When the neutral point defect Va_Ba in Ba2SrReO6 in #12 (30-atom cell) is calculated with r2SCAN meta-GGA, the average displacement of first-nearest-neighbor atoms away from the defect site is 0.224 Å and the greatest distance moved by any host atom is 0.313 Å.

We ran LDA+SOC on the (11-20) surface of BaGa in P63/mmc (16.8 Å film) and found that its calculated band gap is 0.00 eV.

When the (010) surface of CsPbAs in R3m (15.3 Å film) is calculated with r2SCAN meta-GGA, the surface formation energy is 0.31 J m-2.

We ran DFT (PBEsol) on YAu2Al2 in #139 and found that its B0 is 112 GPa.

We ran DFT (PBEsol) on the (100) surface plane of Ga4GeSb2Te in #121 (6.0 Å film) and found that its valence band maximum below the vacuum level is 4.67 eV.

When the point defect N_C in disilicon carbide in #141 (1 in 10) is calculated with r2SCAN meta-GGA, the average DOS within approximately ±0.4 eV of the Fermi level is 0.150 states/eV per atom.

When the point defect As_S (4-fold site) in BaCo2S3 in #63 (1 in 12) is calculated with BEEF-vdW (remark: doubtful: it includes the strain energy of another functional's geometry), the ΔE_sub is -0.11 eV.

We ran r2SCAN+rVV10 on the (0001) surface of Fe6Ga in R-3m (17.1 Å film) (remark: doubtful: it includes the strain energy of another functional's geometry) and found that its surface formation energy is 3.20 J m-2.

When the point defect Mg_Zn in pyrite-type zinc dioxide (6.25% Mg) is calculated with GW (G₀W₀@r2SCAN), the calculated max. energy gap near EF is 5.088 eV and the calculated E_gap (HOMO-LUMO) is 5.088 eV. In experiments on ZnO2 (Pa-3), the band gap is 4.6 eV (nanostructure, optical absorption).

We ran DFT (PBEsol) on KAu2PSe4 in #23 and found that its median energy of optical excitations is 3.968 eV.

We ran HLE17 on a (10-11) film of LaZn2As2 (about 10 Å thick (on the ordered crystal's own axes), with Ga for the outermost Zn) and found that its average DOS within approximately ±0.2 eV of the Fermi level is 1.127 states/eV per atom.

When the neutral point defect Nb_V in TaNb2VN4 in #187 (32-atom cell) is calculated with r2SCAN+rVV10, the average DOS within approximately ±0.4 eV of the Fermi level is 0.128 states/eV per atom.

When the (001) surface of Ta3Al2C in P4132 (5.3 Å film) is calculated with PET-OMAD-S (machine-learned potential), the surface formation energy is 2.92 J m-2.

We ran OFR2 on In3SeF7 in #156 (remark: doubtful) and found that its hole effective mass mh* harmonically averaged over directions is 3.356 m0.

When the point defect Zr_Sr in SrRuRhP2 in #119 (1 in 5) is calculated with DFT-LDA (remark: doubtful: it includes the strain energy of another functional's geometry), the ΔE_sub is 2.12 eV.

We ran DFT (PBEsol) on ordered Cs1.5Rb0.5NaAs in #156 and found that its electron effective mass m* is 0.13 m0.

When the point defect As_Se (site 1 of 3) in Sn5TeSe5 in #2 (1 in 15) is calculated with r2SCAN+D3(BJ)-ATM, the ΔE_sub is 1.20 eV.

We ran mBEEF on the point defect Mo_W in Nb6WRh in #200 (1 in 4) (remark: doubtful: it includes the strain energy of another functional's geometry) and found that its ΔE_sub is -0.02 eV.

When the point defect Mo_Ti in Ti2CrZn in #123 (1 in 16) is calculated with r2SCAN meta-GGA, the average DOS within approximately ±0.4 eV of the Fermi level is 0.914 states/eV per atom.

We ran r2SCAN+rVV10 on the point defect Sb_Si in FeAl3Si2 in #60 (1 in 8) and found that its ΔE_sub is 0.81 eV.

We ran r2SCAN+D3(BJ) on Ga2AlB5N8 in #160 and found that its formation energy from the elements is -0.84 eV per atom.

We ran rev-vdW-DF2 on RhMnSe4 in #2 and found that its atomic volume is 19.6 Å3/atom.

We ran r2SCAN meta-GGA on the point defect P_Cu in Ba2CuO3 in #71 (11.1% P) and found that its average DOS within approximately ±0.4 eV of the Fermi level is 0.163 states/eV per atom.

We ran r2SCAN meta-GGA on a neutral Pd-on-Co antisite in CoPdNiSi6 in P3m1 (36-atom cell, from the pure elements) and found that its energy of formation is 1.34 eV.